Calculated properties

According to HSE06@PBE, Li₂TaNbO₆ (#146) (+1.6% uniaxial strain parallel to [11-20]) has a calculated electronic band gap of 5.40 eV.

According to DFT (LDA), ordered AlP₀.₅As₀.₅ (#160) ((0001)-plane biaxial strain: -1%) has a calculated electronic band gap of 1.18 eV.

At the GFN1-xTB (tight binding) level, beta-silicon nitride (external pressure of 8 GPa) shows a calculated electronic band gap of 5.08 eV. Measurements on Si3N4 (amorphous) at ambient pressure find a band gap of 5.0 eV (approximate value).

At the PBEsol0 level, ScAlIn₂O₆ (#146) (-4.5% uniaxial strain parallel to [0001]) shows a calculated electronic band gap of 4.83 eV.

At the HSE06@PBE level, GeSi3O8 (C2/m) shows a calculated electronic band gap of 5.54 eV.

At the DFT-r2SCAN level, ZrTiGeSi₃ (#5) ((001)-plane biaxial strain: -2%) shows a calculated electronic band gap of 0.00 eV.

According to PBEsol+D3(BJ), InGa₂P₃ (#156) ((0001)-plane biaxial strain: +0.5%) has a calculated electronic band gap of 1.03 eV.

According to HSE06@PBE, In₄AlPAs₄ (#8) ((010)-plane biaxial strain: -1%) has a calculated electronic band gap of 0.89 eV.

According to PBE0, ordered In₀.₅Ga₀.₅N (#156) has a calculated electronic band gap of 2.09 eV. As measured, In0.5Ga0.5N (alloy, wurtzite, P63mc) has a band gap of 1.75 eV (film, 295 K, optical absorption).

At the DFT-PBE level, ordered Ga₀.₈Al₀.₂N (#82) shows a calculated electronic band gap of 2.20 eV. Experimentally, Ga0.8Al0.2N (alloy, wurtzite, P63mc) has a band gap of 3.88 eV (film, 295 K, optical transmission).

At the GW (G₀W₀@PBE) level, 2H-SiC (P63mc) (+2.4% uniaxial strain along [1-100], other dimensions held) shows a calculated electronic band gap of 3.14 eV. As measured, unstrained SiC (2H, P63mc) has a band gap of 3.2 eV.

According to HSE06+D3(BJ), cubic potassium niobium oxide has a calculated electronic band gap of 2.84 eV.

According to DFT-r2SCAN, ordered Hf₀.₅Zr₀.₅Cl₄ (#3) ((100)-plane biaxial strain: +2%) has a calculated electronic band gap of 4.03 eV.

At the WC level, YSc₂N₃ (#164) (+1% uniaxial strain parallel to [0001]) shows a calculated electronic band gap of 0.00 eV.

At the GW (G₀W₀@PBEsol) level, NaNbS₂ (#194) ((10-10)-plane biaxial strain: +3%) shows a calculated electronic band gap of 0.80 eV.

According to DFT-PBEsol, ordered Cd₀.₁Zn₀.₉ (#38) (+1.5% (001) biaxial strain, out-of-plane dimension fixed) has a calculated electronic band gap of 0.00 eV.

At the PBE0@PBE level, TlBiS2 (R-3m) (at 2 GPa) shows a calculated electronic band gap of 1.20 eV. Experimentally, TlBiS2 (R-3m) at ambient pressure has a band gap of 0.4 eV.

According to LAK, HfPtS2Se2 (P-3m1) has a calculated electronic band gap of 0.51 eV.

According to DFT-PBEsol, HfTiSiGe (#6) ((001)-plane biaxial strain: -3%) has a calculated electronic band gap of 0.00 eV.

According to DFT-PBEsol, CdGeAs2 (Aem2) (+1.6% biaxial strain in the (100) plane) has a calculated electronic band gap of 0.00 eV. Measurements on unstrained CdGeAs2 (I-42d) find a band gap of 0.53 eV (0 K).

According to rVV10, HfSnS₃Se (#156) has a calculated electronic band gap of 0.52 eV.

According to DFT-HSE06, Cd5S2SeTe2 (R3m) has a calculated electronic band gap of 0.86 eV.

At the DFT-PBEsol level, Ga₂BAs₃ (#44) shows a calculated electronic band gap of 0.40 eV.

According to TPSS, Sr2TiZnO6 (P4/mmm) has a calculated electronic band gap of 0.00 eV.

At the DFT-PBEsol level, KPb₂O₆I (#225) shows a calculated electronic band gap of 2.28 eV.

At the HSEsol level, indium(III) arsenide (#123) shows a calculated electronic band gap of 0.00 eV. Measurements on InAs (cubic, F-43m) find a band gap of 0.35 eV (293 K).

According to HSE06@PBE, ordered Ga₀.₂Al₀.₈P (#8) has a calculated electronic band gap of 2.29 eV.

At the DFT-PBE level, tantalum(V) oxide (#59) ((100)-plane biaxial strain: +0.5%) shows a calculated electronic band gap of 2.28 eV. Experiment gives unstrained Ta2O5 (Amm2) a band gap of 4.0 eV (powder, diffuse reflectance).

At the DFT-PBEsol level, SrBeTiPb2 (P4/nmm) (+0.75% biaxial strain in the (001) plane) shows a calculated electronic band gap of 0.00 eV.

At the GW (G₀W₀@PBE) level, Janus SnSSe (+1% (0001) biaxial strain, out-of-plane dimension fixed) shows a calculated electronic band gap of 1.24 eV. Experimentally, SnSSe (alloy, P-3m1) has a band gap of 1.59 eV (nanostructure, diffuse reflectance).

At the DFT-HSE06 level, a freestanding sheet of PbBi₂Te₄ shows a calculated electronic band gap of 1.43 eV.

At the DFT-PBEsol level, TiTaSiGe (#47) ((001)-plane biaxial strain: +2%) shows a calculated electronic band gap of 0.00 eV.